Calculated properties

| formula | space group | case | theory | remark | result | experimental value |
|---|---|---|---|---|---|---|
| Au2BiScO4 | P-3m1, #164 | ε_biax = +0.75% in the (0001) plane | SevenNet-l3i5 (machine-learned potential) | - | mean atomic volume 16.5 Å3/atom | - |
| ferroelectric LiNbO3 | R3c | - | PET-OMAD-S (machine-learned potential) | - | mean atomic volume 10.5 Å3/atom | volume = 10.55 Å³/atom (diffraction) |
| ZrSe2 (zirconium diselenide) | - | 2D sheet, uniaxially strained in-plane by +6%, normal to a shortest lattice vector | PET-MAD-S 1.6+D3(BJ) (machine-learned potential) | without LO-TO splitting | highest Γ-point phonon frequency 243 cm^-1 | - |
| cubic cesium silver antimony chloride | - | ε_biax = +2% in the (110) plane | PBEsol+D3(BJ) | - | electron effective mass m* 0.35 mₑ | - |
| Ga2SeTe2 | - | sheet | PET-OMAD-S (machine-learned potential) | - | lowest q = 0 optical phonon frequency ν_opt (minus sign if imaginary) -74.20 cm^-1 | - |
| ZnSnGe2O7 | C2 | - | r²SCAN | - | mean atomic volume 12.3 Å3/atom | - |
| Au2PbPSb | Amm2, #38 | under uniaxial strain of +1.2% in the [010] direction | GGA-PBEsol | - | density of states N(E) averaged over approximately E_F ± 0.2 eV 0.359 states/eV per atom; ΔE vs. the undeformed cell 0.803 meV/atom; σ (uniaxial, tension positive) 0.812 GPa | - |
| ordered Sc0.25Ga0.75N | P-6m2, #187 | - | GGA-PBE | - | a-axis lattice constant 3.477 Å; c-axis lattice parameter 9.128 Å; theoretical density 5.389 g cm⁻³; mean nearest-neighbour (NN) spacing 2.008 Å; minimum first-shell distance around N 2.007 Å; d_max from N to its first coordination shell 2.332 Å | - |